DFT results

DFT (PBEsol) run on ZnPtF6 in R-3, rhombohedral, +0.5% uniaxial strain parallel to [11-20] (remark: doubtful) finished: me* = 2.67 m_e
PET-OMat-S (machine-learned potential) run on MnFePtNi5 in Amm2, orthorhombic finished: V/N = 12 Å³ per atom
DFT (PBE) run on SnPb2S3 in I4/mmm, tetragonal, +0.75% uniaxial strain parallel to [001] finished: unit cell dimension a = 4.213 angstrom, c lattice constant = 18.01 angstrom, mass per unit volume = 6.538 g/cm3, ⟨dNN⟩ = 2.959 angstrom, minimum first-shell coordination distance d_min of S = 2.940 angstrom, first-shell S bond distance (max.) = 3.083 angstrom
SevenNet-0 (machine-learned potential) run on La4InSnSi4 in P4/m, on the lattice of La4InSnGe4 finished: single-crystal elastic constant C44 = 26.39 GPa
GFN1-xTB (tight binding) run on bronze-phase TiO2, +1.2% uniaxial strain parallel to [001] finished: calculated bandgap energy = 2.1 eV; vs lab value: TiO2 (TiO2 (B), C2/m): band gap = 3.0 eV (n-type)
vdW-DF2 run on TaNb2WO8 in P-1, triclinic, -3% uniaxial strain parallel to [010] finished: calculated bandgap energy = 0.0 eV
DFT (PBE) run on alpha-NiS in P6_3/mmc, hexagonal, +1% (0001) biaxial strain finished: N(E) within ~0.2 eV of EF = 0.635 states/eV per atom, ⟨vF⟩ = 3.599 10⁵ m/s
DFT (PBEsol) run on FeNi in R-3m, rhombohedral finished: V/N = 11 Å³ per atom; vs lab value: FeNi (P4/mmm): volume = 11.49 Å³/atom (diffraction)
PBE0@PBE run on InGa4YN6 in P3m1, trigonal finished: calculated direct gap Eg,dir = 2.537 eV
DFT (PBEsol) run on InGa2AlSe6 in R3, rhombohedral, -3% uniaxial strain parallel to [0001] finished: unit cell dimension a = 6.625 angstrom, c lattice constant = 17.15 angstrom, mass per unit volume = 5.770 g/cm3, ⟨dNN⟩ = 2.543 angstrom, minimum first-shell coordination distance d_min of Ga = 2.539 angstrom, first-shell Ga bond distance (max.) = 2.661 angstrom
PET-MAD-S 1.6 (machine-learned potential) run on Ga2InSb3 in P3m1, trigonal finished: G_Hill = 24.95 GPa, E_VRH = 63.16 GPa, single-crystal elastic constant C11 = 81.21 GPa, single-crystal elastic constant C12 = 27.39 GPa, single-crystal elastic constant C13 = 23.81 GPa, single-crystal elastic constant C33 = 92.46 GPa
PET-OMat-S+D3(BJ) (machine-learned potential) run on InS in R3m, rhombohedral finished: single-crystal elastic constant C44 = 11.11 GPa, Poisson's ratio (Voigt–Reuss–Hill average) = 0.247